Simulation summary

rhombohedral Sn2BiTaO6 (No. 148), using the Pb2BiTaO6 cell parameters
functional: PBE0@PBE
calculated band gap: 3.79 eV

monoclinic Sn2OH2 (No. 12), +0.75% (010) biaxial strain
functional: LDA
calculated band gap: 0.00 eV

In5GaSe6, sheet, in-plane ε_xx = ε_yy = +2%
functional: BLYP
calculated band gap: 1.39 eV

rhombohedral SrAl2SnO6 (No. 155)
functional: HSE06@PBE
calculated band gap: 2.19 eV

TaSTe (P-6m2)
functional: HSEsol
calculated band gap: 0.00 eV

tetragonal In5AlP6 (No. 115)
functional: WC
calculated band gap: 0.76 eV

TaNbCo6 (P4/mmm), +2.4% biaxial strain in the (100) plane
functional: GGA-PBE
calculated band gap: 0.00 eV

hexagonal GaInO3 (No. 194)
functional: HSEsol
calculated band gap: 2.84 eV
expt.: GaInO3 (β-Ga2O3 type, C2/m): band gap = 3.3 eV (approximate)

trigonal NiAgIn3 (No. 156)
functional: GGA-PBE
calculated band gap: 0.00 eV

wurtzite AlP (P63mc)
functional: HSE03
calculated band gap: 2.50 eV
expt.: AlP (phase not stated): band gap = 2.45 eV (approximate)

trigonal MgCd2ZnS4 (No. 156), (0001)-plane biaxial strain: +1.5%, cell clamped out of plane
functional: HSE06@PBE
calculated band gap: 2.57 eV

cubic Si7Ge (No. 215)
functional: B3LYP
calculated band gap: 1.59 eV

zinc-blende gallium phosphide, under 4 GPa pressure
functional: WC
calculated band gap: 1.43 eV
expt.: GaP (F-43m) at ambient pressure: band gap = 2.26 eV (approximate)

trigonal magnesium silicon phosphide (MgSiP2) (No. 156)
functional: HSE
calculated band gap: 0.39 eV
expt.: MgSiP2 (I-42d): band gap = 2.2 eV

cubic BaF2 (Fm-3m)
functional: GGA-PBEsol
calculated band gap: 6.83 eV
expt.: band gap = 10.5 eV

Ag2InSn (P4/mmm), +3% biaxial strain in the (001) plane, other dimensions held
functional: GGA-PBEsol
calculated band gap: 0.00 eV

cubic sodium tantalate, +2% (001) biaxial strain
functional: HSE06@PBE
calculated band gap: 4.02 eV
expt.: unstrained NaTaO3 (perovskite): band gap = 4.0 eV (approximate value)

tetragonal strontium stannate (No. 140), under 7.5 GPa pressure
functional: revPBE+D3(BJ)
calculated band gap: 1.89 eV
expt.: SrSnO3 (Pnma) at ambient pressure: band gap = 4.1 eV

orthorhombic PbSiGe2 (No. 25), strained +2.25% in shear between [100] and [001]
functional: GGA-PBE
calculated band gap: 0.00 eV

Bi2Ga2SeS3Te2, sheet
functional: GGA-PBEsol
calculated band gap: 0.25 eV

tetragonal ZnPbF6 (No. 123)
functional: r²SCAN+rVV10
calculated band gap: 0.00 eV

trigonal Ga3AlAs3Sb (No. 156), +1.2% (10-10) biaxial strain
functional: PBE+D3
calculated band gap: 0.00 eV

cubic MgLiSn (No. 216), uniaxial [111] strain of +2%
functional: LDA
calculated band gap: 0.00 eV

BaAl2ZrO6 (P4/mmm)
functional: HSE06@PBE
calculated band gap: 3.60 eV